ZnAlAsS in No. 160, +1% equibiaxial strain in (10-10) / DFT (r2SCAN) (remark: without LO-TO splitting) / highest zone-center phonon: 400 cm-1
SnPbGe3Si3 in Pm / PET-OMAD-S (machine-learned potential) (remark: without LO-TO splitting) / highest zone-center phonon: 379 cm-1
Y4PdZn in P4/mmm / DFT (r2SCAN) (remark: without LO-TO splitting) / highest zone-center phonon: 158 cm-1
Hg4ZnSe2Te3 in R3m, -3% biaxial strain in the (11-20) plane, other dimensions held / DFT (r2SCAN) (remark: without LO-TO splitting) / highest zone-center phonon: 192 cm-1
VTaCB in P-6m2 / DFT (PBEsol) (remark: without LO-TO splitting) / highest zone-center phonon: 747 cm-1
FrRb2Ag3P2 in No. 166 / DFT (r2SCAN) (remark: without LO-TO splitting) / highest zone-center phonon: 302 cm-1
Hf2AlN in Immm / DFT (r2SCAN) (remark: without LO-TO splitting) / highest zone-center phonon: 688 cm-1
Sc2Ti2BiSb in I4mm / DFT (PBEsol) (remark: without LO-TO splitting) / highest zone-center phonon: 264 cm-1
CuInSiS4 in No. 82 / DFT (PBEsol) (remark: without LO-TO splitting) / highest zone-center phonon: 515 cm-1
GaAl2P3 in P31m / DFT (PBEsol) (remark: without LO-TO splitting) / highest zone-center phonon: 435 cm-1
TlCdRhCl6 in No. 149, -0.5% equibiaxial strain in (10-10) / DFT (PBEsol) (remark: without LO-TO splitting) / highest zone-center phonon: 322 cm-1
SbNO in Cc, +1% biaxial strain in the (001) plane / PET-OMat-S (machine-learned potential) (remark: without LO-TO splitting) / highest zone-center phonon: 814 cm-1
CdB2O4 (cadmium metaborate) in No. 66 / DFT (PBEsol) (remark: without LO-TO splitting) / highest zone-center phonon: 1218 cm-1
AgCu2SbTe4 in No. 121, under 6 GPa pressure / DFT (r2SCAN) (remark: without LO-TO splitting) / highest zone-center phonon: 213 cm-1
FeAlH6 in No. 148 / DFT (r2SCAN) (remark: without LO-TO splitting) / highest zone-center phonon: 2054 cm-1
β-krypton(II) fluoride, under 1.5 GPa pressure / rVV10 (remark: without LO-TO splitting) / highest zone-center phonon: 502 cm-1
CsScGeBr3Cl3 in No. 1 / DFT (r2SCAN) (remark: without LO-TO splitting) / highest zone-center phonon: 301 cm-1
Ge4C in R3m, +3% biaxial strain in the (0001) plane / DFT (r2SCAN) (remark: without LO-TO splitting) / highest zone-center phonon: 630 cm-1
PdNi2InSb in No. 156, under 10 GPa pressure / DFT (r2SCAN) (remark: without LO-TO splitting) / highest zone-center phonon: 302 cm-1
CsCdAs in C2/m / PET-MAD-S 1.6 (machine-learned potential) (remark: doubtful: it relaxed to a cell whose proportions differ from the given one's by over 8%; without LO-TO splitting) / highest zone-center phonon: 217 cm-1
Ca2AuGa3 in No. 8, -2.4% axial strain along [001] at fixed cross-section / DFT (PBEsol) (remark: without LO-TO splitting) / highest zone-center phonon: 226 cm-1
Mn in R-3m, at 5 GPa / CHGNet 0.3.0 (machine-learned potential) (remark: without LO-TO splitting) / highest zone-center phonon: 223 cm-1
NiAl4Ga in No. 123 / DFT (PBEsol) (remark: without LO-TO splitting) / highest zone-center phonon: 339 cm-1
InSbTe3 in No. 160 / r2SCAN+D3(BJ) (remark: without LO-TO splitting) / highest zone-center phonon: 170 cm-1
WTa3 in Cmmm / PET-MAD-S 1.6 (machine-learned potential) (remark: without LO-TO splitting) / highest zone-center phonon: 148 cm-1
TiCo2Pt in P4/mmm / DFT (PBEsol) (remark: doubtful: the run may have ended in a false, metastable or unconverged electronic or spin state; without LO-TO splitting) / highest zone-center phonon: 254 cm-1
AgNCO in P21/m / rev-vdW-DF2 (remark: without LO-TO splitting) / highest zone-center phonon: 2216 cm-1 [experiment: highest zone-centre phonon = 2152 cm⁻¹ (powder, FT-IR absorption)]
ScZnGaAl in No. 47 / MACE-MPA-0 (machine-learned potential) (remark: without LO-TO splitting) / highest zone-center phonon: 279 cm-1
In2Ga2AlSb5 in No. 44 / DFT (r2SCAN) (remark: without LO-TO splitting) / highest zone-center phonon: 313 cm-1
cubic perovskite CsYbCl3, under uniaxial strain of +2.4% in the [110] direction / DFT (PBEsol) (remark: without LO-TO splitting) / highest zone-center phonon: 244 cm-1
CsRbAu2 in No. 123 / DFT (PBEsol) (remark: without LO-TO splitting) / highest zone-center phonon: 89 cm-1
Cd3ZnS2Te2 in P3m1, at 6 GPa / DFT (LDA) (remark: without LO-TO splitting) / highest zone-center phonon: 351 cm-1